Computed values

Sr2SeSO2 (space group R3m) by DFT (PBEsol) -> cell volume per atom 21 A^3/atom
Mo1 O9 W2 (space group P-3m1, no. 164), under uniaxial strain of +0.8% in the [0001] direction by DFT (PBEsol) -> cell volume per atom 14 A^3/atom
C3 Si5 (space group R3m, no. 160) by PET-OMAD-S (machine-learned potential) -> cell volume per atom 12 A^3/atom
Mn1 Ni2 P2 Sc1 (space group Pmn2_1, no. 31), +3% biaxial strain parallel to (001) by DFT (PBEsol) -> cell volume per atom 13 A^3/atom
ordered Ga0.5Al0.5N (space group P3m1, no. 156) by SevenNet-l3i5+D3(BJ) (machine-learned potential) -> cell volume per atom 11 A^3/atom
CaF2-type PtGa2, -0.8% biaxial strain parallel to (001) by vdW-DF-cx -> cell volume per atom 18 A^3/atom; vs measured: unstrained PtGa2 (Fm-3m): volume 17.21 Å³/atom (diffraction)
Tm (space group P6_3/mmc, no. 194) by DFT (PBE) -> cell volume per atom 34 A^3/atom; vs measured: volume 30.10 Å³/atom (diffraction)
Ga1 Li2 Pt1 (space group F-43m, no. 216) by DFT (PBEsol) -> cell volume per atom 14 A^3/atom; vs measured: volume 13.97 Å³/atom (diffraction)
Al2 As2 In1 P1 (space group Imm2, no. 44), +2.4% biaxial strain parallel to (010) by GFN1-xTB (tight binding) -> cell volume per atom 24 A^3/atom
Al2 B3 Ga1 N6 (space group Cm, no. 8) by DFT (PBEsol) -> cell volume per atom 8 A^3/atom
BeHg2SiC2 (space group P-6m2) by rev-vdW-DF2 -> cell volume per atom 16 A^3/atom
ZrHfSi2 (space group Pmmm) by DFT (PBE) -> cell volume per atom 18 A^3/atom
ordered In0.5Ga0.5S0.5Te0.5 (space group Fmmm, no. 69), 3 GPa by PET-OMat-S (machine-learned potential) -> cell volume per atom 25 A^3/atom
O2 Ti1 (space group P3_121, no. 152), under uniaxial strain of -0.5% in the [11-20] direction by PET-MAD-S 1.6+D3(BJ) (machine-learned potential) -> cell volume per atom 20 A^3/atom; vs measured: unstrained O2 Ti1 (P42/mnm): volume 10.38 Å³/atom (diffraction)
cubic AlAs by DFT (PBEsol) -> cell volume per atom 23 A^3/atom; vs measured: volume 22.67 Å³/atom (diffraction)
Cs2CuInI6 (space group Fm-3m), at 2 GPa by DFT (PBE) -> cell volume per atom 38 A^3/atom